formula, space group, method, remark, result, experimental value
Cs2TlMnBr3Cl3, I4/mmm, r2SCAN+rVV10, -, maximum magnetic moment on an individual atom 4.23 Bohr magnetons; μ_0M_s 0.00 T; FM stabilisation energy against the most favourable competing order -41 meV per magnetic atom, -
Ca5As3, P6_3/mcm, r2SCAN+rVV10, the magnetic order is undecided, maximum magnetic moment on an individual atom 0.06 Bohr magnetons; μ_0M_s 0.05 T; magnitude of the spin polarisation of the Fermi-level density of states 3 %, -
LuNbGe, Pnma, r2SCAN, the magnetic order is undecided, maximum magnetic moment on an individual atom 0.14 Bohr magnetons; μ_0M_s 0.11 T; magnitude of the spin polarisation of the Fermi-level density of states 19 %; FM stabilisation energy against the most favourable competing order 3.4 meV per magnetic atom, -
γ-Ni2SiO4, -, r2SCAN+U, -, maximum magnetic moment on an individual atom 1.70 Bohr magnetons; μ_0M_s 0.00 T; FM stabilisation energy against the most favourable competing order -2.1 meV per magnetic atom, "Ni2SiO4 (Pnma): ordered moment = 2.08 μB (for Ni, 2 K, neutron powder diffraction)"
Fe2OsO6, Pbcn, r2SCAN+U, -, maximum magnetic moment on an individual atom 3.90 Bohr magnetons; μ_0M_s 0.00 T; magnitude of the spin polarisation of the Fermi-level density of states 0.00 %; FM stabilisation energy against the most favourable competing order -49 meV per magnetic atom, -
(H3O)Fe2O(AsF5)(AsF6)3F2, P2_1/m, r2SCAN+U+rVV10, -, maximum magnetic moment on an individual atom 3.77 Bohr magnetons; μ_0M_s 0.00 T; FM stabilisation energy against the most favourable competing order -218.7 meV per magnetic atom, -
V2OCl4, P4_2/mmc, r2SCAN+U+rVV10, -, maximum magnetic moment on an individual atom 1.43 Bohr magnetons; μ_0M_s 0.00 T; FM stabilisation energy against the most favourable competing order -9 meV per magnetic atom, -
Rb3LiMn2ScF11, P4/nmm, r2SCAN+U, -, maximum magnetic moment on an individual atom 4.21 Bohr magnetons; μ_0M_s 0.00 T, -
Rh5V3O16, Cmmm, r2SCAN+rVV10, the magnetic order is undecided, maximum magnetic moment on an individual atom 0.36 Bohr magnetons; μ_0M_s 0.04 T; magnitude of the spin polarisation of the Fermi-level density of states 30 %; FM stabilisation energy against the most favourable competing order 2 meV per magnetic atom, -
Sr8Fe3Ga4CrP4O12, P-42m, r2SCAN, the magnetic order is undecided, maximum magnetic moment on an individual atom 2.73 Bohr magnetons; μ_0M_s 0.00 T; magnitude of the spin polarisation of the Fermi-level density of states 80 %, -
BaGdO, P4/nmm, r2SCAN, the magnetic order is undecided, maximum magnetic moment on an individual atom 6.89 Bohr magnetons; μ_0M_s 0.00 T; magnitude of the spin polarisation of the Fermi-level density of states 0.00 %; FM stabilisation energy against the most favourable competing order -14 meV per magnetic atom, -
MnSn(PO4)2, P21/m, r2SCAN+U, -, maximum magnetic moment on an individual atom 4.17 Bohr magnetons; μ_0M_s 0.00 T; FM stabilisation energy against the most favourable competing order -3 meV per magnetic atom, -
Ba4Os3O12, R-3m, r2SCAN, the magnetic order is undecided, maximum magnetic moment on an individual atom 1.10 Bohr magnetons; μ_0M_s 0.00 T; magnitude of the spin polarisation of the Fermi-level density of states 0.00 %, -
Sr2MnO3, Pmn2_1, r2SCAN, -, maximum magnetic moment on an individual atom 3.83 Bohr magnetons; μ_0M_s 0.00 T; FM stabilisation energy against the most favourable competing order -136 meV per magnetic atom, -
Ru3Si, P2_1/m, r2SCAN, the magnetic order is undecided, maximum magnetic moment on an individual atom 0.35 Bohr magnetons; μ_0M_s 0.01 T; magnitude of the spin polarisation of the Fermi-level density of states 4 %; FM stabilisation energy against the most favourable competing order 0.0 meV per magnetic atom, -
Cu2O(SO4), I4_1/amd, r2SCAN+U, -, maximum magnetic moment on an individual atom 0.71 Bohr magnetons; μ_0M_s 0.00 T; FM stabilisation energy against the most favourable competing order -8 meV per magnetic atom, "Cu2O(SO4) (monoclinic dolerophanite, C2/m): ordered moment = 0.86 μB (for Cu, 1.5 K, neutron powder diffraction); CuS0.5O2.5 (alloy, C2/m): saturation moment per atom = 0.0575 μB (along b, 1.5 K, neutron diffraction)"
Ti2SnO4, P2_1, r2SCAN+U+rVV10, the magnetic order is undecided, maximum magnetic moment on an individual atom 0.25 Bohr magnetons; μ_0M_s 0.01 T; magnitude of the spin polarisation of the Fermi-level density of states 16 %; FM stabilisation energy against the most favourable competing order 0.0 meV per magnetic atom, -
MgMnTa2Se6, R-3m, r2SCAN+rVV10, the magnetic order is undecided, maximum magnetic moment on an individual atom 3.21 Bohr magnetons; μ_0M_s 0.17 T; magnitude of the spin polarisation of the Fermi-level density of states 78 %; FM stabilisation energy against the most favourable competing order 0.0 meV per magnetic atom, -
MoMnP, Pnma, r2SCAN, -, maximum magnetic moment on an individual atom 2.33 Bohr magnetons; μ_0M_s 0.00 T; magnitude of the spin polarisation of the Fermi-level density of states 0.00 %; FM stabilisation energy against the most favourable competing order -79 meV per magnetic atom, -
TaFe2B4, Immm, r2SCAN, -, maximum magnetic moment on an individual atom 1.95 Bohr magnetons; μ_0M_s 0.00 T; magnitude of the spin polarisation of the Fermi-level density of states 0.00 %; FM stabilisation energy against the most favourable competing order -63.5 meV per magnetic atom, -
Mn3Fe9O16, Pm, r2SCAN+U, -, maximum magnetic moment on an individual atom 3.98 Bohr magnetons; μ_0M_s 0.72 T; FM stabilisation energy against the most favourable competing order -179 meV per magnetic atom, -
Ba3Sr6La6Al6Re4O35, Immm, r2SCAN, -, maximum magnetic moment on an individual atom 1.10 Bohr magnetons; μ_0M_s 0.00 T; FM stabilisation energy against the most favourable competing order -393 meV per magnetic atom, -
CrRuP, P-62m, r2SCAN, the magnetic order is undecided, maximum magnetic moment on an individual atom 2.93 Bohr magnetons; μ_0M_s 0.31 T; magnitude of the spin polarisation of the Fermi-level density of states 14 %; FM stabilisation energy against the most favourable competing order -107.5 meV per magnetic atom, -
Nb4VN6, P-6c2, PBEsol, -, maximum magnetic moment on an individual atom 0.71 Bohr magnetons; μ_0M_s 0.09 T; magnitude of the spin polarisation of the Fermi-level density of states 71 %; FM stabilisation energy against the most favourable competing order 10 meV per magnetic atom, -
Cs2Cu3AuF11, P1, r2SCAN+U, -, maximum magnetic moment on an individual atom 0.81 Bohr magnetons; μ_0M_s 0.04 T; FM stabilisation energy against the most favourable competing order -25.2 meV per magnetic atom, -
NbPdS3, Pm, r2SCAN+rVV10, the magnetic order is undecided, maximum magnetic moment on an individual atom 0.44 Bohr magnetons; μ_0M_s 0.02 T; magnitude of the spin polarisation of the Fermi-level density of states 12 %; FM stabilisation energy against the most favourable competing order -1 meV per magnetic atom, -
Ru2WO6, P321, r2SCAN+U, -, maximum magnetic moment on an individual atom 0.64 Bohr magnetons; μ_0M_s 0.24 T; FM stabilisation energy against the most favourable competing order 1 meV per magnetic atom, -
Na3Cu3O4, C2/m, r2SCAN+U, -, maximum magnetic moment on an individual atom 0.62 Bohr magnetons; μ_0M_s 0.00 T; FM stabilisation energy against the most favourable competing order -6.6 meV per magnetic atom, -
Mg2MnWN4, P6_3/mmc, HSE06, -, maximum magnetic moment on an individual atom 2.71 Bohr magnetons; μ_0M_s 0.00 T; FM stabilisation energy against the most favourable competing order -10 meV per magnetic atom, -
Mn2Au2Te, P4/nmm, r2SCAN+rVV10, -, maximum magnetic moment on an individual atom 4.30 Bohr magnetons; μ_0M_s 0.40 T; magnitude of the spin polarisation of the Fermi-level density of states 3 %; FM stabilisation energy against the most favourable competing order -113 meV per magnetic atom, -
In2V2Te5, P6_3/mmc, r2SCAN+rVV10, -, maximum magnetic moment on an individual atom 2.53 Bohr magnetons; μ_0M_s 0.00 T; FM stabilisation energy against the most favourable competing order -83 meV per magnetic atom, -
Ga2RuO6, C2/m, r2SCAN, the magnetic order is undecided, maximum magnetic moment on an individual atom 1.12 Bohr magnetons; μ_0M_s 0.00 T, -